Within r²SCAN, a Sb dopant on a Pt site (Sb(Pt)) in L12 Pt₃In (1 out of 24) is found to have a substitutional energy of 0.00 eV.
SrAl₂As₂ in P6₃/mmc was studied in MACE-MPA-0 (machine-learned potential), where its GH equals 39.70 GPa, its isotropic Young's modulus in the Voigt–Reuss–Hill (VRH) scheme equals 97.77 GPa, its elastic stiffness c11 equals 109.4 GPa, its elastic stiffness c12 equals 36.62 GPa, its elastic stiffness c13 equals 35.82 GPa and its elastic stiffness c33 equals 110.6 GPa.
Within r2SCAN+D3(BJ), Ir₂Cu₃Al₅ in C2/m is found to have an average DOS within approximately ±0.4 eV of the Fermi level of 0.283 states/eV per atom.
Ba5Ca in P-62m was studied in GGA-PBEsol, where its ΔEf equals 0.02 eV/atom.
Within r2SCAN+SOC, Al substituting for S in InS in Pnnm (1 in 16) is found to have a substitutional energy of 4.17 eV.
In experiments on TiO2 (I41/amd), the volume is 11.37 Å³/atom (298 K, diffraction). anatase TiO2 in I41/amd was studied in CHGNet 0.3.0 (machine-learned potential), where its volume equals 11.7 Å3/atom.
Within GGA-PBEsol, a Mn dopant on a Cu site (Mn(Cu)) in CuAl₇ in P4/mmm (1 out of 8) (remark: doubtful) is found to have a net μ_spin per cell of 0.001 Bohr magnetons.
The (100) facet of ordered K₀.₂Na₀.₈I in Immm (9.2 Å thick layer) was studied in WC, where its electron affinity (EA) equals 2.30 eV.
The (112̄0) facet of Ru₃Ir₂Ni in P3m1 (5.4 Å thick layer) was studied in r2SCAN+rVV10 (remark: doubtful: it includes the strain energy of another functional's geometry), where its γ_surf equals 3.71 J/m².
Within GGA-PBEsol, Zr₄SiC₂ in Cmcm (remark: doubtful: it relaxed to a cell whose proportions differ from the given one's by over 8%) is found to have an average DOS within approximately ±0.4 eV of the Fermi level of 0.493 states/eV per atom.
Within HSE, the (100) facet of Ti₅As₂S in Pbam (10.2 Å thick layer) is found to have an average DOS within approximately ±0.2 eV of the Fermi level of 0.391 states/eV per atom.
Within HSE, the (101̄0) facet of ZrGe₂O₆ in P3̄1m (12.7 Å thick layer) is found to have an average nearest-neighbor distance ⟨dNN⟩ of 1.856 Å, a geometric slab thickness excluding atomic radii of 11.57 Å and a minimum nearest-neighbour distance of 1.753 Å.
Mg₂AgGaSe₄ in I4̄2m was studied in DFT-LDA, where its volume equals 24.8 Å3/atom.
The (110) facet of Y₃CoTe in P2₁/m (13.8 Å thick layer) was studied in r²SCAN, where its WF equals 3.17 eV.
The (100) facet of Ca₂CdAsBi in Cmc2₁ (4.5 Å thick layer) was studied in MACE-MPA-0 (machine-learned potential), where its γ_surf equals 0.59 J/m².
A neutral Pt-on-La antisite defect (Pt(La)) (site 6 of 7) in La₇RuPt₄ in Cm (relative to the pure elements, supercell of 36 atoms) was studied in r²SCAN, where its ΔEf equals 1.28 eV.
Ga₄Al₆P₂Sb₃As₅ in C2 was studied in r²SCAN, where its volume equals 24.1 Å3/atom.
Rb substituting for Cs in Cs2NaFeBr6 in I4/mmm (1 in 6) was studied in r²SCAN (remark: not the ground state), where its net μ_spin per cell equals 15 Bohr magnetons and its maximum spin magnetic moment on a single atom equals 4.009 Bohr magnetons.
Ru4CoNi3Al8 in I4/mmm was studied in r²SCAN, where its ΔEf equals -0.77 eV/atom.
Within CAM-B3LYP, Mg substituting for Mo in scheelite-type SrMoO4 in I41/a (1 in 4) is found to have a calculated gap between the highest occupied and lowest unoccupied levels of 6.248 eV, a net μ_spin per cell of 4 Bohr magnetons and a maximum spin magnetic moment on a single atom of 0.738 Bohr magnetons.
A neutral Ni vacancy (next to 8 Al) in IrPt2Ni3Al6 in P4mm (48-atom cell) was studied in r2SCAN+rVV10, where its average DOS within approximately ±0.4 eV of the Fermi level equals 0.355 states/eV per atom.
A neutral Te vacancy (next to 2 Mn and 4 Sn) in MnSn4Te5 in I4 (30-atom cell) was studied in HISS (remark: not the ground state; doubtful: the moment doesn't fit the electron count, so bands are partly filled on this k-mesh), where its calculated gap between the highest occupied and lowest unoccupied levels equals 0.000 eV, its net μ_spin per cell equals 13.5 Bohr magnetons and its maximum spin magnetic moment on a single atom equals 4.700 Bohr magnetons.
Within HSE12, a Si dopant on a Sb site (Si(Sb)) (site 2 of 3) in SbS in P3̄m1 (1 out of 24) (remark: doubtful: the moment doesn't fit the electron count, so bands are partly filled on this k-mesh) is found to have a calculated gap between the highest occupied and lowest unoccupied levels of 0.000 eV, a net μ_spin per cell of 1.496 Bohr magnetons and a maximum spin magnetic moment on a single atom of 0.214 Bohr magnetons.
Nb₆CoRh in Pm3̄ was studied in GGA-PBEsol, where its Poisson's ratio (Voigt–Reuss–Hill average) equals 0.314, its longitudinal wave velocity of the polycrystalline aggregate equals 6.026 km/s, its transverse acoustic velocity vT in polycrystalline form equals 3.136 km/s and its ΘD (elastic) equals 412.5 K.